DFT (r2SCAN) run on CoMo4Zr9 [P63/mmc, No. 194] finished: frequency-pressure slope of the highest phonon mode = 3.2 cm-1/GPa, Grüneisen constant of the highest-frequency vibration = 1.76, lowest mode gamma of vibrations at 50 cm-1 or higher = -0.4, elastic bulk modulus = 135 GPa
DFT (r2SCAN) run on NiAs-type titanium(II) selenide finished: frequency-pressure slope of the highest phonon mode = 3.4 cm-1/GPa, Grüneisen constant of the highest-frequency vibration = 0.89, lowest mode gamma of vibrations at 50 cm-1 or higher = 0.89, elastic bulk modulus = 73 GPa
r2SCAN+rVV10 run on stannite Ag2CdGeSe4 [I-42m] finished: frequency-pressure slope of the highest phonon mode = 5.9 cm-1/GPa, Grüneisen constant of the highest-frequency vibration = 1.23, lowest mode gamma of vibrations at 50 cm-1 or higher = -0.6, elastic bulk modulus = 56 GPa
DFT (r2SCAN) run on Mo3Se4 [R-3] finished: frequency-pressure slope of the highest phonon mode = 2.0 cm-1/GPa, Grüneisen constant of the highest-frequency vibration = 0.22, lowest mode gamma of vibrations at 50 cm-1 or higher = -3.0, elastic bulk modulus = 33 GPa
r2SCAN+U run on MoO3Y [Pnma, No. 62] finished: frequency-pressure slope of the highest phonon mode = 3.9 cm-1/GPa, Grüneisen constant of the highest-frequency vibration = 1.05, lowest mode gamma of vibrations at 50 cm-1 or higher = -0.1, elastic bulk modulus = 181 GPa
DFT (r2SCAN) run on 10H-ZnS [P63mc] finished: frequency-pressure slope of the highest phonon mode = 4.8 cm-1/GPa, Grüneisen constant of the highest-frequency vibration = 1.11, lowest mode gamma of vibrations at 50 cm-1 or higher = -1.1, elastic bulk modulus = 78 GPa [expt.: ZnS (phase not stated): bulk modulus = 76.9 GPa]
DFT (r2SCAN) run on Sr3Ru2O7 [Ccce] finished: frequency-pressure slope of the highest phonon mode = 8.8 cm-1/GPa, Grüneisen constant of the highest-frequency vibration = 2.12, lowest mode gamma of vibrations at 50 cm-1 or higher = 0.61, elastic bulk modulus = 155 GPa
DFT (r2SCAN) run on AgCrSe2 (silver chromium diselenide) [R3m, No. 160] finished: frequency-pressure slope of the highest phonon mode = 4.7 cm-1/GPa, Grüneisen constant of the highest-frequency vibration = 1.15, lowest mode gamma of vibrations at 50 cm-1 or higher = 1.15, elastic bulk modulus = 69 GPa [expt.: bulk modulus = 57.8 GPa (roughly, at room temperature, from ultrasonic speeds of sound)]
DFT (r2SCAN) run on Sc4SiSe3 [I4/mmm] finished: frequency-pressure slope of the highest phonon mode = 3.8 cm-1/GPa, Grüneisen constant of the highest-frequency vibration = 0.88, lowest mode gamma of vibrations at 50 cm-1 or higher = -0.1, elastic bulk modulus = 84 GPa
DFT (r2SCAN) run on La4MnOSe6 [P63mc, No. 186] finished: frequency-pressure slope of the highest phonon mode = 7.7 cm-1/GPa, Grüneisen constant of the highest-frequency vibration = 1.50, lowest mode gamma of vibrations at 50 cm-1 or higher = 0.8, elastic bulk modulus = 67 GPa
DFT (r2SCAN) run on MoNTa [P4/nmm, No. 129] finished: frequency-pressure slope of the highest phonon mode = 3.3 cm-1/GPa, Grüneisen constant of the highest-frequency vibration = 1.78, lowest mode gamma of vibrations at 50 cm-1 or higher = 1.1, elastic bulk modulus = 321 GPa
DFT (r2SCAN) run on ordered Mg0.2Zn0.8Se [P3m1, No. 156] finished: frequency-pressure slope of the highest phonon mode = 7.2 cm-1/GPa, Grüneisen constant of the highest-frequency vibration = 1.30, lowest mode gamma of vibrations at 50 cm-1 or higher = -1.6, elastic bulk modulus = 61 GPa